Computed values

When Ta-site Nb (Nb_Ta) (site 1 of 3) in TaMoC2 in P3 (sublattice concentration 1/9) is calculated with r2SCAN, the a is 5.259 Å, the unit cell dimension c is 5.843 Å, the avg. dopant–NN distance (6 neighbors) is 2.200 Å and the per-atom volume change ΔV/V0 is 0.025 %. When Mo-site As (As_Mo) in Cr3Si-type Mo3Al (sublattice concentration 1/24) is calculated with r2SCAN, the a is 4.952 Å, the avg. dopant–NN distance (14 neighbors) is 2.897 Å and the per-atom volume change ΔV/V0 is 0.361 %. We ran PBEsol on RbBi2Br7 in P-1 and found that its a is 7.554 Å, its unit cell dimension b is 9.568 Å, its unit cell dimension c is 10.45 Å, its mass per unit volume is 4.942 g/cc, its ⟨dNN⟩ is 2.845 Å and its smallest interatomic separation is 2.677 Å. We ran r2SCAN on TaNbO5 in C2/m and found that its a is 13.62 Å, its unit cell dimension b is 7.722 Å and its unit cell dimension c is 3.839 Å. We ran r2SCAN on P-site Ge (Ge_P) in α-BaHfP2O8 (sublattice concentration 1/6) and found that its a is 8.757 Å, its unit cell dimension b is 5.395 Å, its unit cell dimension c is 7.773 Å, its avg. dopant–NN distance (4 neighbors) is 1.745 Å and its per-atom volume change ΔV/V0 is 2.634 %. When Cd substituting for Al (site 2 of 5) in NbWAl10 in P312 (1 in 40) is calculated with r2SCAN, the a is 4.942 Å, the unit cell dimension c is 8.885 Å, the avg. dopant–NN distance (12 neighbors) is 2.864 Å and the per-atom volume change ΔV/V0 is 1.098 %. We ran r2SCAN on Ga-site Re (Re_Ga) in α-Ga2O3 in R-3c (sublattice concentration 1/16) and found that its a is 5.015 Å, its unit cell dimension c is 13.50 Å, its avg. dopant–NN distance (6 neighbors) is 2.067 Å and its per-atom volume change ΔV/V0 is 1.666 %. When Ca5RhPd4 in P4/mmm is calculated with r2SCAN, the a is 3.541 Å, the unit cell dimension c is 16.75 Å, the mass per unit volume is 5.763 g/cc, the ⟨dNN⟩ is 3.006 Å and the smallest interatomic separation is 2.976 Å. We ran r2SCAN on Zr5TaZn4 in P4/mmm and found that its a is 3.325 Å, its unit cell dimension c is 17.08 Å, its mass per unit volume is 7.903 g/cc, its ⟨dNN⟩ is 2.896 Å and its smallest interatomic separation is 2.878 Å. When Cd-site Tl (Tl_Cd) (next to 4 Se) in Cd2Zn2Se3Te in Pm (doped with 12.5% thallium) is calculated with r2SCAN, the a is 7.060 Å, the unit cell dimension b is 4.253 Å, the unit cell dimension c is 7.349 Å, the avg. dopant–NN distance (4 neighbors) is 2.841 Å and the per-atom volume change ΔV/V0 is 1.509 %. We ran r2SCAN on Co substituting for Ni in NiSnSb in Pmn21 (1 in 8) and found that its a is 3.495 Å, its unit cell dimension b is 5.438 Å, its unit cell dimension c is 6.532 Å, its avg. dopant–NN distance (6 neighbors) is 2.535 Å and its per-atom volume change ΔV/V0 is -0.525 %. When BaZn2Sb2 in Pnma is calculated with r2SCAN, the a is 10.65 Å, the unit cell dimension b is 4.527 Å, the unit cell dimension c is 11.59 Å, the mass per unit volume is 6.081 g/cc, the ⟨dNN⟩ is 2.835 Å and the smallest interatomic separation is 2.664 Å. Experimentally, BaZn2Sb2 (Pnma) has a = 10.539, b = 4.502, c = 11.639 Å (single crystal, single-crystal X-ray diffraction, on the paper's own axes). When Ta6NbVC4 in P3m1 is calculated with r2SCAN, the a is 3.094 Å and the unit cell dimension c is 19.55 Å. When Si-site Pd (Pd_Si) in MnFe2Si in Fm-3m (sublattice concentration 1/8) is calculated with r2SCAN, the a is 5.671 Å, the avg. dopant–NN distance (8 neighbors) is 2.532 Å and the per-atom volume change ΔV/V0 is 6.800 %. We ran r2SCAN on Cu2CdSiS2Se2 in Fmm2 and found that its a is 7.890 Å, its unit cell dimension b is 7.926 Å, its unit cell dimension c is 10.58 Å, its mass per unit volume is 4.916 g/cc, its ⟨dNN⟩ is 2.278 Å and its smallest interatomic separation is 2.159 Å. When LaRu2Ga3 in P6/mmm is calculated with r2SCAN, the a is 5.518 Å and the unit cell dimension c is 4.064 Å. When Sn3Ge2 in R3m is calculated with r2SCAN, the a is 4.408 Å, the unit cell dimension c is 53.71 Å, the mass per unit volume is 5.527 g/cc, the ⟨dNN⟩ is 2.636 Å and the average distance from Ge to its 4 nearest neighbors is 2.649 Å. When Br-site Cl (Cl_Br) in CuGaBr4 in I-4 (sublattice concentration 1/20) is calculated with HSE06, the a is 6.085 Å, the unit cell dimension c is 10.52 Å, the avg. dopant–NN distance (2 neighbors) is 2.290 Å and the per-atom volume change ΔV/V0 is -0.359 %. When HfRu2FeC in P4/mmm is calculated with PBEsol, the a is 4.031 Å and the unit cell dimension c is 3.822 Å. When BaPdCuSi in R3m is calculated with r2SCAN, the a is 4.254 Å and the unit cell dimension c is 16.99 Å. We ran r2SCAN on Re substituting for Al in Nb2AlC MAX phase in P63/mmc (1 in 8) and found that its a is 3.104 Å, its unit cell dimension c is 13.94 Å, its avg. dopant–NN distance (12 neighbors) is 2.980 Å and its per-atom volume change ΔV/V0 is -0.129 %. When Sn-site Bi (Bi_Sn) in Sr5Pd2Sn in Fmmm (sublattice concentration 1/4) is calculated with r2SCAN, the a is 11.79 Å, the unit cell dimension b is 11.80 Å, the unit cell dimension c is 15.43 Å, the avg. dopant–NN distance (10 neighbors) is 3.641 Å and the per-atom volume change ΔV/V0 is 0.409 %. When As-site S (S_As) (site 4 of 4) in Al2PAs in P1 (sublattice concentration 1/8) is calculated with r2SCAN, the a is 3.924 Å, the unit cell dimension b is 6.820 Å, the unit cell dimension c is 13.42 Å, the avg. dopant–NN distance (4 neighbors) is 2.442 Å and the per-atom volume change ΔV/V0 is -0.789 %. When Pb substituting for Sc (next to 5 Bi and 1 Sb) in Sc4SbBi3 in P2/c (12.5% Pb) is calculated with r2SCAN, the a is 7.421 Å, the unit cell dimension b is 8.598 Å, the unit cell dimension c is 7.418 Å, the avg. dopant–NN distance (6 neighbors) is 3.140 Å and the per-atom volume change ΔV/V0 is 4.337 %.